Simulation summary

[r²SCAN] Ba2CuZn (R3m), at 1.5 GPa: lattice parameter along the a axis = 4.446 Å, c lattice constant = 24.39 Å, calculated density = 4.815 g/cm3, avg. NN distance r_NN = 2.946 Å, smallest first-neighbour distance of zinc = 2.567 Å, maximum first-shell Zn–neighbour separation r_max = 2.567 Å
[r²SCAN] ZnCN2 (I-42d, tetragonal), uniaxial strain ∥ [110]: -1%: lattice parameter along the a axis = 8.743 Å, c lattice constant = 5.432 Å, calculated density = 3.372 g/cm3, avg. NN distance r_NN = 1.410 Å, smallest first-neighbour distance of nitrogen = 1.223 Å, maximum first-shell N–neighbour separation r_max = 1.224 Å [observed: unstrained ZnCN2 (I-42d): a = 8.805, c = 5.433 Å (293 K, diffraction)]